Crystal, Space group, Case, experiment, Method, Remark, Formation energy [eV/atom]
orthorhombic Al6GaSbAs6, Imm2, -, -, PBE, -, -0.40
cubic NbTa7, Im-3m, -, -, PET-MAD-S 1.6 (machine-learned potential), -, 0.00
monoclinic Zr5Hf2N7, C2/m, C2/m order with 48% unlike pairs, -, PBEsol, -, -1.98
trigonal Al3Ga3PAs5, P3m1, -, -, LDA, -, -0.42
orthorhombic W2TaTi, Pmmm, -, -, PBEsol, -, -0.03
W2MoO9, Cmmm, -, -, MS2, doubtful: it includes the strain energy of another functional's geometry, -2.07
orthorhombic Mn2MgSrO5, Pmmm, -, -, PBE, not the ground state; doubtful: it includes the strain energy of another functional's geometry, -1.97
trigonal GaBNP, P3m1, -, -, r²SCAN, -, -0.50
ZrHf3C4, R-3m, -, -, PBE, -, -0.99
Sc4Fe2InAl, Pmmm, -, -, PET-OMat-S (machine-learned potential), -, -0.31
orthorhombic VWTa3C5, Imm2, -, -, PBEsol, -, -0.45
tetragonal Al8Co4Zr, I4/mmm, -, -, MS2, doubtful: it includes the strain energy of another functional's geometry, -0.51
rhombohedral GeBiSbS4, R3m, -, -, TPSS, doubtful: it includes the strain energy of another functional's geometry, -0.04
tetragonal ReWO6, P4/mmm, -, -, SCAN, doubtful: it includes the strain energy of another functional's geometry, -1.93
orthorhombic In3P2As, Pmn21, -, -, r²SCAN, -, -0.37
hexagonal ReMo2TaS8, P-6m2, -, -, PBE+D3(BJ), -, -0.88
WMoSeTe3, P3m1, -, -, PBE+D3(BJ), -, -0.27
ZrTiSi2, Pmmn, -, -, PBEsol, -, -0.64
tetragonal Fe2ScSi3, I4/mmm, -, -, PBE, -, -0.46
tetragonal SnHfSe4, P-4m2, -, -, PBEsol, -, -0.63
ZrSi3O8, Pm, -, -, PBEsol, -, -2.85
tetragonal ZnCdPt2, P4/mmm, -, -, LDA, doubtful: it includes the strain energy of another functional's geometry, -0.46
Ni3Au3InSn, Pmm2, -, -, LDA, -, 0.24
monoclinic Al2ScInS6, Cm, -, -, r²SCAN, -, -1.31
orthorhombic Sn2PbBaO6, Amm2, -, -, MACE-MPA-0+D3(BJ) (machine-learned potential), -, -2.04
orthorhombic GeSi3O8, Cmmm, -, -, PBE, -, -2.35
Ru2GeSi, P4/mmm, -, -, PBE, -, -0.40
rhombohedral GaIn3Sc3N7, R3m, -, -, SCAN, doubtful: it includes the strain energy of another functional's geometry, -0.90
rhombohedral Mg2SSe, R-3m, -, -, PET-OMAD-S (machine-learned potential), -, -1.37
monoclinic B3Al2Sb5, C2, -, -, PBE+D3(BJ), doubtful: it includes the strain energy of another functional's geometry, 0.32
orthorhombic potassium tantalate, Pnma, -, "KTaO3 (perovskite, Pm-3m): formation enthalpy -1408 kJ/mol, or -2.919 eV/atom (powder, calorimetry)", PBEsol, -, -2.46
monoclinic Al2GaAsSb2, Cm, -, -, MACE-MPA-0 (machine-learned potential), -, -0.24